DFT results

Crystal, Space group, Functional, Remark, E_f [eV atom⁻¹], measured
trigonal MnTe4Ti, "P-3m1, No. 164", rev-vdW-DF2, -, -0.45, -
TiFe2Sn, P4/mmm, r²SCAN, -, 0.04, -
tetragonal Co3MnNi12, "P4/mmm, No. 123", GGA-PBEsol, -, -0.01, -
trigonal Al3Pt2, "P-3m1, No. 164", SevenNet-0 (machine-learned potential), -, -0.99, formation enthalpy = -475 kJ/mol (quoted from the de Boer and Pretorius compilations)
Hf2CrSi6, C222, MACE-MPA-0 (machine-learned potential), -, -0.33, -
monoclinic Sn2Te5, "C2/m, No. 12", LDA, doubtful: it includes the strain energy of another functional's geometry, -0.03, -
rhombohedral Ge5Mn12, "R32, No. 155", PET-OMat-S (machine-learned potential), -, -0.09, -
monoclinic S5SeV2Zr, "Cm, No. 8", r²SCAN+rVV10, -, -1.26, -
orthorhombic CMo3NRu, "Imm2, No. 44", LDA, doubtful: it includes the strain energy of another functional's geometry, -0.27, -
orthorhombic Ge5Si2Sn, "Pmm2, No. 25", GGA-PBEsol, -, 0.04, -
TaAg2, Immm, PET-OMat-S (machine-learned potential), -, 0.36, -
trigonal Al5As4InP2, "P3m1, No. 156", GGA-PBEsol, -, -0.42, -
tetragonal BaCa2OSb2Sr, "I4mm, No. 107", GGA-PBEsol, -, -1.71, -
rhombohedral CF2Sc2, "R-3m, No. 166", HSE06+D3(BJ), doubtful: it includes the strain energy of another functional's geometry, -2.64, -
monoclinic Cd4O8SiSn, "P2/m, No. 10", SevenNet-l3i5+D3(BJ) (machine-learned potential), -, -1.54, -
trigonal MgSe3TeZn3, "P3m1, No. 156", r²SCAN, -, -0.90, -
orthorhombic C5GeSi5Sn, "Pmm2, No. 25", TM, doubtful: it includes the strain energy of another functional's geometry, 0.09, -
orthorhombic CdS3Zn2, "Cmc21, No. 36", optB88-vdW, doubtful: it includes the strain energy of another functional's geometry, -0.87, -
cubic GaHf4Se8, "F-43m, No. 216", LDA, doubtful: it includes the strain energy of another functional's geometry, -1.19, -
Fe4IrRhSi2, P-4m2, GGA-PBEsol, -, -0.40, -
TaPt2Ni, Pmmn, MACE-MPA-0 (machine-learned potential), -, -0.67, -
monoclinic Hf7Mn2, "C2/m, No. 12", r²SCAN, -, 0.01, -
LaPbO2Br, I4mm, revTPSS, -, -2.30, -
orthorhombic AuCu3, "Pmm2, No. 25", revTPSS, doubtful: it includes the strain energy of another functional's geometry, 0.02, AuCu3 (Pm-3m): formation enthalpy = -29 kJ/mol (320 K)